Simulation summary

With PET-OMAD-S (machine-learned potential), we obtain for SnSi3 [R3m] a lowest q = 0 optical phonon frequency ν_opt (minus sign if imaginary) of 40.34 cm⁻¹.

With MACE-MPA-0 (machine-learned potential), we obtain for La2Co2PbSi [P4mm] (using the La2Co2GeSi cell parameters) a lowest q = 0 optical phonon frequency ν_opt (minus sign if imaginary) of 72.93 cm⁻¹.

With DFT-PBEsol, we obtain for MgScTa [I4mm] a direction-averaged ρλ of 22.26 10⁻¹⁶ Ω m², a basal-plane ρλ of 17.26 10⁻¹⁶ Ω m², a ρλ figure of merit for c-axis transport of 52.94 10⁻¹⁶ Ω m², a VRH Poisson's ratio of 0.309, a polycrystalline longitudinal sound velocity of 4.213 km s⁻¹ and a speed of sound (shear waves, polycrystal) of 2.214 km s⁻¹.

Calculations on Ba2ErBiO6 [Fm-3m] (on the lattice of Ba2ErSbO6) with DFT-HSE06 (remark: doubtful: the run may have ended in a false, metastable or unconverged electronic or spin state) yield a calculated energy gap of 0.00 eV.

Calculations on VGa [Cmcm] (-1.5% biaxial strain in the (001) plane) with DFT-PBEsol (remark: without LO-TO splitting) yield a highest-frequency Γ mode without LO–TO splitting of 328 cm⁻¹.

With r²SCAN+rVV10, we obtain for Hf3STe5 [P3m1] (remark: without LO-TO splitting) a highest-frequency Γ mode without LO–TO splitting of 267 cm⁻¹.

With DFT-PBEsol, we obtain for Cu3Te2 [P-3m1] an atomic volume of 18.8 Å^3/atom.

Calculations on GaIn3As2PSb [Cm] with HSE12s yield a calculated minimum vertical band gap of 0.477 eV and a directional harmonic mean hole mass ⟨1/m_h*⟩⁻¹ of 0.107 m0.

Calculations on Sn3Ge3Se2Te4 [Cm] with r²SCAN+rVV10 yield an enthalpy of formation of -0.20 eV atom⁻¹.

Calculations on Ni2Si [Pmmn] (on the lattice of Ni2Ge) with DFT-HSE06 yield a D(E) averaged from about 0.2 eV below to about 0.2 eV above E_F of 0.222 states/eV per atom.

Calculations on LaAgAu3In [R3m] with DFT (LDA) (remark: doubtful: it includes the strain energy of another functional's geometry) yield an enthalpy of formation of -0.45 eV atom⁻¹.

With MS-PBEl, we obtain for Hf6Mo3TlIn2 [Cmmm] a D(E) averaged from about 0.4 eV below to about 0.4 eV above E_F of 0.552 states/eV per atom and a Hf2MoIn–Hf2MoTl mixing energy (P4/mmm endmembers as reference) of 0.664 meV per atom.

Calculations on SiO2 [Pna21] with vdW-DF3-opt2 yield an atomic volume of 14.2 Å^3/atom. Experiment gives SiO2 (P3221) a volume of 12.57 Å³/atom (diffraction).

With DFT-PBEsol, we obtain for TiVW [P4/nmm] a room-temperature resistivity of 43.5 μΩ·cm.

Calculations on TiSi2C3 [Pmm2] with PET-OMAD-S (machine-learned potential) yield an enthalpy of formation of -0.10 eV atom⁻¹.

Calculations on CaGe [Cmcm] with SOGGA yield a D(E) averaged from about 0.4 eV below to about 0.4 eV above E_F of 0.436 states/eV per atom.